Simulation summary

DFT (PBE) run on orthorhombic Ge2Mn2Nb4Si3 (space group Ibam, no. 72) finished: cell parameter a = 8.014 Å, cell parameter along the b axis = 16.32 Å, unit-cell edge length c = 5.050 Å
DFT (PBE) run on trigonal ordered In0.5Al0.5P (space group P3m1, no. 156) finished: cell parameter a = 4.038 Å, unit-cell edge length c = 6.653 Å, D_calc = 3.601 g/cc, average nearest-neighbor distance = 2.432 Å
DFT (PBE) run on rhombohedral Ga2NP (space group R3m, no. 160), at 6 GPa finished: cell parameter a = 3.492 Å, unit-cell edge length c = 17.41 Å, D_calc = 4.997 g/cc, average nearest-neighbor distance = 2.058 Å, minimum first-shell distance around P = 2.242 Å, longest P bond length in the first coordination shell = 2.327 Å
DFT (PBEsol) run on FeB-type NiY, +1.5% biaxial strain in the (100) plane finished: cell parameter a = 6.907 Å, cell parameter along the b axis = 4.128 Å, unit-cell edge length c = 5.479 Å, D_calc = 6.276 g/cc, average nearest-neighbor distance = 2.674 Å, minimum first-shell distance around Ni = 2.517 Å; vs expt.: NiY (Pnma): a = 7.12 Å (single crystal, single-crystal rotation and Weissenberg X-ray photographs, on the paper's own axes)
rev-vdW-DF2 run on trigonal Ge2Sc2Te5 (space group P-3m1, no. 164) finished: cell parameter a = 4.169 Å, unit-cell edge length c = 17.06 Å, D_calc = 5.647 g/cc, average nearest-neighbor distance = 2.915 Å, minimum first-shell distance around Sc = 2.843 Å, longest Sc bond length in the first coordination shell = 3.065 Å
DFT (PBEsol) run on Ca4PSbO (space group I4mm), +0.8% biaxial strain in the (001) plane finished: cell parameter a = 4.563 Å, unit-cell edge length c = 15.79 Å, D_calc = 3.324 g/cc, average nearest-neighbor distance = 2.572 Å, minimum first-shell distance around P = 2.866 Å, longest P bond length in the first coordination shell = 3.264 Å
DFT (PBEsol) run on monoclinic Se10Ta3V (space group Cm, no. 8), +1% biaxial strain in the (001) plane finished: cell parameter a = 12.42 Å, cell parameter along the b axis = 6.654 Å, unit-cell edge length c = 10.88 Å, D_calc = 5.782 g/cc, average nearest-neighbor distance = 2.396 Å, minimum first-shell distance around Se = 2.317 Å
DFT (PBE) run on orthorhombic tridymite (silica) (space group C222_1, no. 20), +0.75% uniaxial strain along [100] finished: cell parameter a = 5.064 Å, cell parameter along the b axis = 8.905 Å, unit-cell edge length c = 8.422 Å, D_calc = 2.102 g/cc, average nearest-neighbor distance = 1.631 Å, minimum first-shell distance around Si = 1.625 Å; vs expt.: SiO2 (C2221): a = 5.034, b = 8.755, c = 8.212 Å (diffraction, on the paper's own axes); unstrained SiO2 (α-tridymite, C2221): density 2.26 g/cm³ (natural mineral)
DFT (PBEsol) run on PbGe5 (space group P21) finished: cell parameter a = 6.048 Å, cell parameter along the b axis = 6.075 Å, unit-cell edge length c = 7.392 Å, D_calc = 6.975 g/cc, average nearest-neighbor distance = 2.536 Å, β (conventional cell) = 90.63 degrees
DFT (PBEsol) run on ScCu2GaO4 (space group P312), +1.5% biaxial strain in the (0001) plane finished: cell parameter a = 5.437 Å, unit-cell edge length c = 11.30 Å, D_calc = 5.266 g/cc, average nearest-neighbor distance = 1.887 Å, minimum first-shell distance around O = 1.824 Å, longest O bond length in the first coordination shell = 2.135 Å
r2SCAN meta-GGA run on triclinic Hf3N6Ti2Zr (space group P-1, no. 2), -0.8% biaxial strain in the (001) plane finished: cell parameter a = 3.127 Å, cell parameter along the b axis = 5.402 Å, unit-cell edge length c = 8.360 Å, D_calc = 10.20 g/cc, average nearest-neighbor distance = 2.195 Å, minimum first-shell distance around N = 2.170 Å
DFT (PBE) run on hexagonal dicobalt germanide (space group P6_3/mmc, no. 194), at 6 GPa finished: cell parameter a = 3.967 Å, unit-cell edge length c = 4.951 Å, D_calc = 9.377 g/cc, average nearest-neighbor distance = 2.352 Å, minimum first-shell distance around Co = 2.290 Å, longest Co bond length in the first coordination shell = 2.603 Å; vs expt.: Co2Ge (NiAs type, P63/mmc) at ambient pressure: a = 3.92, c = 5 Å; Co2Ge (hexagonal, P63/mmc) at ambient pressure: density 8.91 g/cm³
DFT (PBE) run on tetragonal GeSiW (space group I4mm, no. 107) finished: cell parameter a = 3.287 Å, unit-cell edge length c = 8.083 Å, D_calc = 10.82 g/cc, average nearest-neighbor distance = 2.647 Å
DFT (PBEsol) run on rhombohedral ordered NiGe0.25Si0.75 (space group R3, no. 146) finished: cell parameter a = 6.360 Å, unit-cell edge length c = 7.897 Å, D_calc = 7.053 g/cc, average nearest-neighbor distance = 2.360 Å
DFT (PBEsol) run on Ge2Si3 (space group Cm) finished: cell parameter a = 12.97 Å, cell parameter along the b axis = 3.914 Å, unit-cell edge length c = 9.583 Å, D_calc = 3.601 g/cc, average nearest-neighbor distance = 2.374 Å, β (conventional cell) = 119.5 degrees
rev-vdW-DF2 run on orthorhombic boron nitride (BN) (space group Fmm2, no. 42), -2% uniaxial strain along [001] finished: cell parameter a = 2.525 Å, cell parameter along the b axis = 6.528 Å, unit-cell edge length c = 4.258 Å, D_calc = 2.349 g/cc, average nearest-neighbor distance = 1.428 Å, minimum first-shell distance around N = 1.428 Å; vs expt.: unstrained BN (phase not stated): density 2.25 g/cm³ (300 K)
DFT (PBEsol) run on orthorhombic Hf2O8TiV (space group Cmm2, no. 35) finished: cell parameter a = 6.617 Å, cell parameter along the b axis = 6.635 Å, unit-cell edge length c = 6.108 Å, D_calc = 7.229 g/cc, average nearest-neighbor distance = 1.954 Å
DFT (PBEsol) run on orthorhombic ordered Hf0.25Ti0.75N (space group Cmmm, no. 65) finished: cell parameter a = 6.054 Å, cell parameter along the b axis = 8.580 Å, unit-cell edge length c = 3.039 Å, D_calc = 7.954 g/cc, average nearest-neighbor distance = 2.129 Å
DFT (PBE) run on orthorhombic N2OTi2 (space group Cmc2_1, no. 36), -3% uniaxial strain along [100] finished: cell parameter a = 9.790 Å, cell parameter along the b axis = 6.148 Å, unit-cell edge length c = 5.520 Å, D_calc = 2.794 g/cc, average nearest-neighbor distance = 1.851 Å, minimum first-shell distance around N = 1.909 Å
r2SCAN meta-GGA run on rhombohedral ordered Sc0.5Al0.5N (space group R-3m, no. 166), +3% uniaxial strain along [11-20] finished: cell parameter a = 3.041 Å, unit-cell edge length c = 14.71 Å, D_calc = 4.151 g/cc, average nearest-neighbor distance = 2.076 Å, minimum first-shell distance around N = 2.040 Å, longest N bond length in the first coordination shell = 2.224 Å
DFT (PBEsol) run on monoclinic ordered NiGe0.375Si0.625 (space group Pm, no. 6), -1.5% biaxial strain in the (001) plane finished: cell parameter a = 5.144 Å, cell parameter along the b axis = 3.306 Å, unit-cell edge length c = 11.40 Å, D_calc = 7.093 g/cc, average nearest-neighbor distance = 2.275 Å, minimum first-shell distance around Si = 2.251 Å
rVV10 run on alpha-germanium selenide (space group Pnma, no. 62) finished: cell parameter a = 11.31 Å, cell parameter along the b axis = 3.954 Å, unit-cell edge length c = 4.478 Å, D_calc = 5.027 g/cc, average nearest-neighbor distance = 2.615 Å; vs expt.: a = 10.818, b = 3.833, c = 4.388 Å (powder XRD, on the paper's own axes), density 5.6 g/cm³
DFT (PBEsol) run on trigonal C2PdRb2 (space group P-3m1, no. 164) finished: cell parameter a = 5.339 Å, unit-cell edge length c = 5.233 Å, D_calc = 3.874 g/cc, average nearest-neighbor distance = 2.155 Å; vs expt.: a = 5.36 Å (295 K, synchrotron powder diffraction)
DFT (PBE) run on DyNi5Al (space group Pnma) finished: cell parameter a = 7.850 Å, cell parameter along the b axis = 4.789 Å, unit-cell edge length c = 9.962 Å